DFT results

TiNb2 (P-3m1) was studied in r2SCAN, where its mean atomic volume equals 17.7 Å^3/atom.
Within optB86b-vdW, W<sub>2</sub>SiSe<sub>2</sub>S<sub>4</sub> (P-3m1) is found to have a mean atomic volume of 18.9 Å^3/atom.
Within r2SCAN+U, KGaV2O7 (P21/c) is found to have a mean atomic volume of 14.9 Å^3/atom.
Within r2SCAN, Sr<sub>7</sub>CaIr<sub>2</sub>O<sub>12</sub> (R32) is found to have a mean atomic volume of 14.6 Å^3/atom.
Na<sub>2</sub>LiMnF<sub>5</sub> (Ima2) was studied in r2SCAN+U, where its mean atomic volume equals 12.4 Å^3/atom.
germanium(IV) selenide (I4<sub>1</sub>/a) was studied in HSE06+D3, where its mean atomic volume equals 27.2 Å^3/atom.
ScZr<sub>2</sub>N<sub>2</sub>S<sub>2</sub> (R-3m) was studied in rev-vdW-DF2, where its mean atomic volume equals 15.6 Å^3/atom.
Within r2SCAN, CaZnPt<sub>2</sub>O<sub>6</sub> (Cmmm) is found to have a mean atomic volume of 11.8 Å^3/atom.
GaAlO<sub>3</sub> (R3c) was studied in r2SCAN, where its mean atomic volume equals 9.0 Å^3/atom.
Lu<sub>3</sub>Au<sub>3</sub>Bi<sub>4</sub> (I-43d) was studied in r2SCAN, where its mean atomic volume equals 25.1 Å^3/atom.
Ba<sub>2</sub>Cu<sub>2</sub>O<sub>5</sub> (Pna2<sub>1</sub>) was studied in r2SCAN+U, where its mean atomic volume equals 16.9 Å^3/atom.
Within r2SCAN, Sm<sub>3</sub>IrO<sub>7</sub> (P2<sub>1</sub>2<sub>1</sub>2<sub>1</sub>) is found to have a mean atomic volume of 13.6 Å^3/atom.
Within r2SCAN, tetragonal LaC2 (I4/mmm) is found to have a mean atomic volume of 17.1 Å^3/atom. In experiments on LaC2 (I4/mmm), the volume is 16.95 Å³/atom (diffraction).
Sc<sub>3</sub>SeS<sub>3</sub> (Cc) was studied in r2SCAN, where its mean atomic volume equals 20.7 Å^3/atom.
KPt<sub>2</sub>O<sub>3</sub> (R-3m) was studied in optB86b-vdW, where its mean atomic volume equals 17.3 Å^3/atom.
Within r2SCAN, Ba<sub>8</sub>Zr<sub>7</sub>TiO<sub>24</sub> (Pm-3m) is found to have a mean atomic volume of 14.6 Å^3/atom.